CdIn2GeO6 (P-6m2), at 8 GPa
functional: GGA-PBE
a: 3.490 Å
c: 12.17 Å
ρ: 6.606 g cm⁻³
average nearest-neighbor distance: 1.990 Å
shortest Cd–neighbor distance in the first coordination shell: 2.015 Å
longest Cd–neighbour distance in the first coordination sphere: 2.015 Å

Ba3LuCrO6 (R-3c)
functional: PBE+U
a: 10.36 Å
c: 11.46 Å

3R-LaCuO2
functional: GGA-PBE
a: 3.860 Å
c: 17.08 Å
ρ: 5.299 g cm⁻³
average nearest-neighbor distance: 1.979 Å
experimental value: a = 3.83, c = 17.1 Å (diffraction)

ZrTaC2 (zirconium tantalum carbide) (R-3m, No. 166), +1% uniaxial strain along [0001]
functional: GGA-PBEsol
a: 3.200 Å
c: 15.96 Å
ρ: 10.43 g cm⁻³
average nearest-neighbor distance: 2.256 Å
shortest Ta–neighbor distance in the first coordination shell: 2.234 Å
longest Ta–neighbour distance in the first coordination sphere: 2.234 Å

AgCuSnSe3 (Cm), +0.75% uniaxial strain along [100]
functional: GGA-PBEsol
a: 13.71 Å
b-axis length: 4.139 Å
c: 5.815 Å
ρ: 5.867 g cm⁻³
average nearest-neighbor distance: 2.451 Å
shortest Cu–neighbor distance in the first coordination shell: 2.375 Å

LaYAl2O6 (lanthanum yttrium aluminum oxide) (I-42m, No. 121)
functional: GGA-PBEsol
a: 5.258 Å
c: 7.538 Å
ρ: 6.021 g cm⁻³
average nearest-neighbor distance: 1.993 Å
shortest Y–neighbor distance in the first coordination shell: 2.328 Å
longest Y–neighbour distance in the first coordination sphere: 2.629 Å

SnSi6C4Ge3 (R3m, No. 160)
functional: GGA-PBE
a: 3.177 Å
c: 71.32 Å
ρ: 4.420 g cm⁻³
average nearest-neighbor distance: 2.099 Å

In3P2As (Pmm2, No. 25), -2% biaxial strain in the (001) plane
functional: r²SCAN
a: 4.140 Å
b-axis length: 12.43 Å
c: 6.092 Å
ρ: 5.101 g cm⁻³
average nearest-neighbor distance: 2.557 Å
shortest As–neighbor distance in the first coordination shell: 2.608 Å

Sn5SSe2Te2 (Imm2, No. 44), +3% biaxial strain in the (100) plane
functional: GGA-PBEsol
a: 4.189 Å
b-axis length: 6.257 Å
c: 22.01 Å
ρ: 5.981 g cm⁻³
average nearest-neighbor distance: 2.915 Å
shortest S–neighbor distance in the first coordination shell: 2.791 Å

Sr2MnB6O12 (R-3)
functional: PBE+U
a: 6.999 Å
c: 17.12 Å

Zr2Al (I4/mcm), +0.8% biaxial strain in the (001) plane
functional: GGA-PBEsol
a: 6.840 Å
c: 5.262 Å
ρ: 5.650 g cm⁻³
average nearest-neighbor distance: 2.820 Å
shortest Zr–neighbor distance in the first coordination shell: 2.915 Å
longest Zr–neighbour distance in the first coordination sphere: 3.678 Å
experimental value: unstrained Zr2Al (I4/mcm): a = 6.854, c = 5.501 Å (powder, X-ray diffraction); unstrained Zr2Al (phase not stated): density 5.654 g/cm³ (X-ray density)

ZrMoS4 (zirconium molybdenum sulfide) (P-6m2, No. 187), -2.4% biaxial strain in the (0001) plane
functional: PBE+D3(BJ)
a: 3.257 Å
c: 12.12 Å
ρ: 4.702 g cm⁻³
average nearest-neighbor distance: 2.465 Å
shortest Zr–neighbor distance in the first coordination shell: 2.507 Å
longest Zr–neighbour distance in the first coordination sphere: 2.507 Å

ordered Zr0.4Ti0.6N (I4/mmm, No. 139)
functional: GGA-PBEsol
a: 3.091 Å
c: 21.83 Å
ρ: 6.305 g cm⁻³
average nearest-neighbor distance: 2.128 Å
shortest Zr–neighbor distance in the first coordination shell: 2.186 Å
longest Zr–neighbour distance in the first coordination sphere: 2.223 Å

Ta2O5 (Cm)
functional: DFT-LDA
a: 12.57 Å
b-axis length: 6.909 Å
c: 7.123 Å
ρ: 8.383 g cm⁻³
average nearest-neighbor distance: 1.932 Å
β (conventional cell): 121.9 deg
experimental value: Ta2O5 (phase not stated): density 8.2 g/cm³ (printed as specific gravity)

TiSi (Cmmm), +2% biaxial strain in the (100) plane
functional: GGA-PBEsol
a: 3.549 Å
b-axis length: 4.191 Å
c: 3.867 Å
ρ: 4.386 g cm⁻³
average nearest-neighbor distance: 2.624 Å
shortest Si–neighbor distance in the first coordination shell: 2.624 Å
experimental value: unstrained TiSi (Pnma): density 4.32 g/cm³ (X-ray)

TaW2Mo intermetallic (F-43m, No. 216)
functional: GGA-PBEsol
a: 6.348 Å
ρ: 16.74 g cm⁻³
average nearest-neighbor distance: 2.749 Å